Computed values

crystal	symmetry	case	theory	result	experimental value
AlGaNiRu	Pmmm, No. 47	Sn_Al center, 12.5% Sn	r²SCAN	a 3.039 Å; unit-cell parameter b 4.117 Å; lattice constant c 4.109 Å; mean distance between the dopant and its 8 nearest neighbours 2.602 Å; relative change in mean atomic volume 1.899 %	-
AuMg₃N	Pm3̄m, No. 221	O_N center, 1 in 8	r²SCAN	a 4.223 Å; mean distance between the dopant and its 6 nearest neighbours 2.124 Å; relative change in mean atomic volume -0.258 %	-
Ca2Ni3GaSi4	C222	Co substituting for Ni (4-fold site), 1 in 9	r²SCAN	a 5.598 Å; unit-cell parameter b 5.577 Å; lattice constant c 9.916 Å; mean distance between the dopant and its 4 nearest neighbours 2.406 Å; relative change in mean atomic volume -0.215 %	-
BBa₂BrO₃	P3̄m1, No. 164	Al_B center, 1 in 6	r²SCAN	a 5.605 Å; lattice constant c 10.99 Å; mean distance between the dopant and its 3 nearest neighbours 1.687 Å; relative change in mean atomic volume 2.132 %	-
In₃N₈Sc₂Y₃	Cm, No. 8	Zr_Sc center (site 2 of 2), 1 in 4	r²SCAN	a 21.78 Å; unit-cell parameter b 3.344 Å; lattice constant c 5.773 Å; mean distance between the dopant and its 6 nearest neighbours 2.288 Å; relative change in mean atomic volume 0.167 %	-
C₃NbTaV	P3m1, No. 156	-	r²SCAN	a 3.103 Å; lattice constant c 15.06 Å	-
As₅PSc₆	C2/m, No. 12	Se_As center (site 3 of 3), 1 in 20	r²SCAN	a 6.676 Å; unit-cell parameter b 11.56 Å; lattice constant c 6.671 Å; mean distance between the dopant and its 6 nearest neighbours 2.781 Å; relative change in mean atomic volume 0.025 %	-
bismuth oxyselenide	I4/mmm, No. 139	-	HSE06	a 3.876 Å; lattice constant c 12.25 Å	a = 3.89 Å (body-centred tetragonal layered, X-ray diffraction)
Au₄CuSn₃	P6̄m2, No. 187	Cd_Cu center, 1 in 4	r²SCAN	a 4.195 Å; lattice constant c 11.41 Å; mean distance between the dopant and its 6 nearest neighbours 2.879 Å; relative change in mean atomic volume 1.157 %	-
Hf3Fe2Cu	P4/mmm	-	PBEsol	a 3.091 Å; lattice constant c 9.653 Å	-
Ni₈Si	I4/mmm, No. 139	-	r²SCAN	a 7.341 Å; lattice constant c 3.493 Å	-
MgNb₂O₈Zr	P2, No. 3	-	HSE06	a 4.803 Å; unit-cell parameter b 5.694 Å; lattice constant c 5.070 Å	-
Bi₆O₁₂Te	R3̄, No. 148	-	HSE06	a 10.59 Å; lattice constant c 9.319 Å	-
Br₆CaPb₂	-	Te_Br center (next to 3 Pb) in a sheet, 1 in 18	HSE06	a 4.417 Å; unit-cell parameter b 22.95 Å; separation of the outermost nuclei along the surface normal 3.597 Å; mean distance between the dopant and its 3 nearest neighbours 3.164 Å; relative change in area per atom -0.100 %	-
BaO₄SnSr	Cmcm, No. 63	-	r²SCAN	a 5.811 Å; unit-cell parameter b 12.98 Å; lattice constant c 5.815 Å	-
InPd₂	Pnma, No. 62	-	r²SCAN	a 5.674 Å; unit-cell parameter b 4.222 Å; lattice constant c 8.274 Å; density ρ 10.98 g/cc; average nearest-neighbor distance ⟨dNN⟩ 2.727 Å; minimum nearest-neighbour distance 2.715 Å	-
strontium tungstate	C2/c, No. 15	Zr_Sr center, 1 in 4	PBEsol	a 7.304 Å; unit-cell parameter b 11.18 Å; lattice constant c 5.149 Å; mean distance between the dopant and its 8 nearest neighbours 2.211 Å; relative change in mean atomic volume -11.15 %	-
zinc orthovanadate	Cmce, No. 64	-	r²SCAN	a 6.052 Å; unit-cell parameter b 11.54 Å; lattice constant c 8.245 Å	a = 6.114, b = 11.53, c = 8.301 Å (powder X-ray diffraction, on the paper's own axes)
Pt₂RhZn₃	P4/mmm, No. 123	-	r²SCAN	a 3.030 Å; lattice constant c 9.008 Å; density ρ 13.84 g/cc; average nearest-neighbor distance ⟨dNN⟩ 2.600 Å; minimum nearest-neighbour distance 2.574 Å	-
ordered Ga₀.₇₅Al₀.₂₅Se₀.₆₂₅S₀.₃₇₅	P3m1, No. 156	-	r²SCAN+D3(BJ)	a 3.685 Å; lattice constant c 31.89 Å	-
In4AlP2As3	Imm2	-	r²SCAN	a 4.189 Å; unit-cell parameter b 4.200 Å; lattice constant c 29.73 Å	-
ordered HgS₀.₂₅Se₀.₇₅	Pmn2₁, No. 31	-	r²SCAN	a 8.638 Å; unit-cell parameter b 7.497 Å; lattice constant c 7.085 Å	-
Mo₂ReS₅Te	Cm, No. 8	Bi_Te center, 1 in 4	r²SCAN+D3(BJ)	a 16.92 Å; unit-cell parameter b 3.199 Å; lattice constant c 6.662 Å; mean distance between the dopant and its 3 nearest neighbours 2.843 Å; relative change in mean atomic volume 0.457 %	-
AsLaPt	P6₃/mmc, No. 194	Pb_As center, 1 in 12	r²SCAN	a 4.404 Å; lattice constant c 16.34 Å; mean distance between the dopant and its 3 nearest neighbours 2.706 Å; relative change in mean atomic volume 1.528 %	-
In2PSb	C2	-	HSE06	a 13.85 Å; unit-cell parameter b 6.208 Å; lattice constant c 8.814 Å; density ρ 5.293 g/cc; average nearest-neighbor distance ⟨dNN⟩ 2.629 Å; angle β between the conventional lattice vectors a and c 108.3 °	-
Ti3Pd	Pm-3n	Au substituting for Pd, 1 in 8	r²SCAN	a 5.047 Å; mean distance between the dopant and its 12 nearest neighbours 2.836 Å; relative change in mean atomic volume 0.338 %	-
Al₅Co₄Rh	P4/mmm, No. 123	-	r²SCAN	a 2.861 Å; lattice constant c 14.26 Å; density ρ 6.737 g/cc; average nearest-neighbor distance ⟨dNN⟩ 2.465 Å; minimum nearest-neighbour distance 2.453 Å	-
LaNi6Cu6	C2/m	Co substituting for Ni (12-fold site), 1 in 12	r²SCAN	a 9.613 Å; unit-cell parameter b 8.326 Å; lattice constant c 4.743 Å; mean distance between the dopant and its 12 nearest neighbours 2.632 Å; relative change in mean atomic volume 0.577 %	-
ordered CaMg₀.₅Zn₁.₅	R3̄m, No. 166	-	r²SCAN	a 5.684 Å; lattice constant c 13.81 Å	-
BaLa₂S₄	I4̄2d, No. 122	Sr_Ba center, 1 in 4	r²SCAN	a 8.948 Å; lattice constant c 8.889 Å; mean distance between the dopant and its 8 nearest neighbours 3.111 Å; relative change in mean atomic volume -1.189 %	-
AsS₂Sb₂	C2/m, No. 12	-	r²SCAN+rVV10	a 10.89 Å; unit-cell parameter b 3.950 Å; lattice constant c 12.54 Å	-
zirconium tetrafluoride	-	sheet	PBEsol	a 4.953 Å; separation of the outermost nuclei along the surface normal 2.193 Å	-